First-principles data

LAK predicts that Ba2TiSnO6 (P4/mmm, No. 123) (+1% biaxial strain in the (001) plane) has a calculated E_g (direct) of 2.637 eV.
AM05 predicts that ordered ZnS0.5Te0.5 (R3m, No. 160) has a calculated E_g (direct) of 0.301 eV.
GW (G0W0@PBE) gives ordered Si0.5Ge0.5 (R-3m, No. 166) (+1.5% biaxial strain in the (0001) plane) a calculated E_g (direct) of 0.885 eV.
GW (G0W0@PBE) predicts that AlSb (F-43m) (-2% uniaxial strain along [111]) has a calculated E_g (direct) of 1.910 eV. As measured, unstrained AlSb (F-43m) has a smallest direct gap of 2.22 eV.
GFN1-xTB (tight binding) predicts that a 2D slab of ordered Ta0.5Nb0.5MoSe4 (+1.5% uniaxial strain in its plane, at right angles to a shortest lattice vector) (remark: doubtful: the gap is so narrow that the bands may be crossed or inverted) has a calculated E_g (direct) of 0.035 eV.
HSE06@PBE predicts that SnWO5 (Pm, No. 6) (+2.4% uniaxial strain along [001]) has a calculated E_g (direct) of 2.623 eV.
HSE06@PBE gives orthorhombic ZnSiN2 (-0.75% uniaxial strain along [100]) a calculated E_g (direct) of 5.182 eV.
PBE0+D4 predicts that ordered Mg0.6Zn0.4O (R-3m, No. 166) has a calculated E_g (direct) of 4.980 eV.
PBE gives zircon (ZrSiO4) (+0.5% biaxial strain in the (100) plane) a calculated E_g (direct) of 4.842 eV.
r²SCAN predicts that SnGe2N4 (P21/m, No. 11) (-0.5% biaxial strain in the (100) plane) has a calculated E_g (direct) of 1.630 eV.
PBE0@PBE gives ZrO2 (Pca21, No. 29) (+2.25% uniaxial strain along [001], other dimensions held) a calculated E_g (direct) of 6.680 eV. When unstrained ZrO2 (monoclinic, P21/c) is measured, the smallest direct gap is 5.3 eV (electron energy loss spectroscopy).
HSE06@PBE predicts that KI (P63/mmc, No. 194) (at 1 GPa) has a calculated E_g (direct) of 4.827 eV. Experimentally, KI (B1 (NaCl-type), Fm-3m) at ambient pressure has a band gap of 6.2 eV.
PBEsol gives ordered Ba0.5Sr0.5HfO3 (Fm-3m, No. 225) a calculated E_g (direct) of 3.621 eV.
HSE06@PBE predicts that ordered Sr0.5Ca0.5O (R-3m, No. 166) has a calculated E_g (direct) of 5.464 eV.
GW (G0W0@LDA) predicts that SnO2 (P42/nmc, No. 137) has a calculated E_g (direct) of 2.503 eV. In the lab, SnO2 (P42/mnm) shows a band gap of 3.6 eV (300 K, optical).
HSE06@PBE predicts that AlB5N6 (Cm, No. 8) has a calculated E_g (direct) of 4.290 eV.